Computed values

According to DFT (r2SCAN), tetragonal ordered Hf0.25Zr0.75N (space group I4/mmm, No. 139) has a bulk modulus B_0 of 268 GPa.
According to DFT (PBEsol), trigonal HfZr2CN2 (space group P-3m1, No. 164) has a bulk modulus B_0 of 257 GPa.
According to DFT (PBEsol), hexagonal ScAuAl (space group P63mc, No. 186) has a bulk modulus B_0 of 106 GPa.
According to PET-OMAD-S (machine-learned potential), monoclinic ordered MgTe0.75Se0.25 (space group Cm, No. 8) has a bulk modulus B_0 of 37 GPa.
According to DFT (PBEsol), hexagonal Rh3Cu (space group P-6m2, No. 187) has a bulk modulus B_0 of 255 GPa.
At the DFT (PBEsol) level, hexagonal AlRu (space group P63/mmc, No. 194) (in the AlCu lattice) shows a bulk modulus B_0 of 247 GPa. Measurements on unstrained AlRu (Pm-3m) find a bulk modulus of 208 GPa (polycrystal, experimental column of Table 8).
According to DFT (PBEsol), tetragonal Mo2PtCu (space group P4mm, No. 99) has a bulk modulus B_0 of 252 GPa.
At the DFT (LDA) level, alpha-Li2O shows a bulk modulus B_0 of 94 GPa. As measured, it has a bulk modulus of 90 GPa (anti-fluorite).
At the DFT (r2SCAN) level, cubic Li2CuPb (space group F-43m, No. 216) shows a bulk modulus B_0 of 50 GPa.
According to DFT (PBEsol), tetragonal HgH2 (space group P42/mnm, No. 136) has a bulk modulus B_0 of 14 GPa.
According to PET-OMAD-S (machine-learned potential), tetragonal Hf2Cd (space group I4/mmm, No. 139) has a bulk modulus B_0 of 83 GPa.
At the DFT (PBEsol) level, pyrite-type AuSb2 (under 8 GPa) shows a bulk modulus B_0 of 127 GPa.
According to PET-OMAD-S (machine-learned potential), wurtzite InSb (optimized starting from the Cmc2_1 phase) has a bulk modulus B_0 of 46 GPa. When InSb (F-43m) is measured, the bulk modulus is 46.7 GPa (298 K, from single-crystal elastic constants).
According to PET-OMat-S (machine-learned potential), rhombohedral ordered AlP0.25As0.75 (space group R3m, No. 160) has a bulk modulus B_0 of 71 GPa.
According to DFT (PBEsol), cubic ordered Sn0.25Si0.75C (space group P-43m, No. 215) has a bulk modulus B_0 of 196 GPa.
According to SevenNet-l3i5+D3(BJ) (machine-learned potential), NaN3 (space group R-3m) has a bulk modulus B_0 of 32 GPa. In the lab, NaN3 (C2/m) shows a bulk modulus of 17.56 GPa (equation of state).
At the PET-OMAD-S (machine-learned potential) level, tetragonal Mn2B (space group I4/mcm, No. 140) shows a bulk modulus B_0 of 305 GPa.
According to DFT (r2SCAN), NbTa2CN2 (space group P-6m2) has a bulk modulus B_0 of 328 GPa.
At the PET-OMAD-S (machine-learned potential) level, cubic Mg4Tl3Ag (space group Im-3m, No. 229) shows a bulk modulus B_0 of 45 GPa.
At the DFT (PBEsol) level, Na2Te (space group Fm-3m) (-0.8% uniaxial strain along [110]) shows a bulk modulus B_0 of 21 GPa.
At the DFT (PBEsol) level, alpha-Sn (space group Fd-3m) shows a bulk modulus B_0 of 42 GPa. In experiments on it, the bulk modulus is 42.6 GPa (α (diamond cubic)).
According to DFT (PBEsol), rhombohedral ordered CdS0.5Te0.5 (space group R-3m, No. 166) has a bulk modulus B_0 of 67 GPa.
According to DFT (PBE), rock-salt PbSe (space group Fm-3m) (at 8 GPa) has a bulk modulus B_0 of 80 GPa. Measurements on PbSe (Fm-3m) at ambient pressure find a bulk modulus of 54.1 GPa.
At the DFT (PBEsol) level, CuInTe2 (space group I-42d) (at 6 GPa) shows a bulk modulus B_0 of 79 GPa. In experiments on CuInTe2 (chalcopyrite, I-42d) at ambient pressure, the bulk modulus is 36 GPa.